When CsMg6Se6Br [#44] is calculated with r²SCANh, the volume is 28.4 A^3/atom.
When YFeNi [#129] is calculated with GGA-PBE, the volume is 17.8 A^3/atom.
We ran r²SCAN on LaMg3N3 [P-31m] and found that its volume is 14.7 A^3/atom.
We ran r²SCAN+rVV10 on K2MgB7P9 [#1] and found that its volume is 15.6 A^3/atom.
We ran r²SCAN+U on Mn5ZrSi8O24 [#125] and found that its volume is 10.8 A^3/atom.
We ran r²SCAN on BaCa2P2 [#164] and found that its volume is 30.9 A^3/atom.
We ran r²SCAN on SrRh2Cu3 [Cmmm] and found that its volume is 16.2 A^3/atom.
When TiSiB [Pnma] is calculated with r²SCAN, the volume is 10.8 A^3/atom.
When NaLa2VO6 [#14] (without spin polarization) is calculated with r²SCAN, the volume is 12.8 A^3/atom.
When Cu2PO4 [#121] is calculated with r²SCAN, the volume is 11.7 A^3/atom.
We ran r²SCAN on Y3Fe2Co7 [R-3m] and found that its volume is 14.8 A^3/atom.
When Na3Mo2Cl9 [R32] is calculated with GGA-PBE, the volume is 26.6 A^3/atom.
When YCo2B2 [#139] is calculated with r²SCAN, the volume is 11.8 A^3/atom. Measurements on it find a volume of 11.84 Å³/atom (diffraction).
We ran r²SCAN on LiFe6Zn2Ge4 [#191] and found that its volume is 13.9 A^3/atom.
We ran r²SCAN+rVV10 on La3Cu3As4 [#220] and found that its volume is 20.7 A^3/atom.
When Fe2V2O7 [#2] is calculated with r²SCAN, the volume is 10.1 A^3/atom.
When NaLiBa2F6 [R-3] is calculated with r²SCAN, the volume is 13.8 A^3/atom.
We ran GGA-PBE on NaSiBO4 [#82] and found that its volume is 11.1 A^3/atom. When NaSiBO4 (P63) is measured, the volume is 10.25 Å³/atom (diffraction).
We ran r²SCAN on Cs3PbO3I [#176] and found that its volume is 33.9 A^3/atom.
When LiMgNi5Sb2 [#156] is calculated with r²SCAN, the volume is 13.3 A^3/atom.
We ran r²SCAN on lead(II) metavanadate (PbV2O6) [#9] (without spin polarization) and found that its volume is 13.8 A^3/atom.
We ran r²SCAN on Mo2CH [#194] (without spin polarization) and found that its volume is 9.7 A^3/atom.
We ran r²SCAN on LaCd3P3 [P63/mmc] and found that its volume is 24.4 A^3/atom.
We ran GGA-PBE on Sn2AsSe [#123] and found that its volume is 26.1 A^3/atom.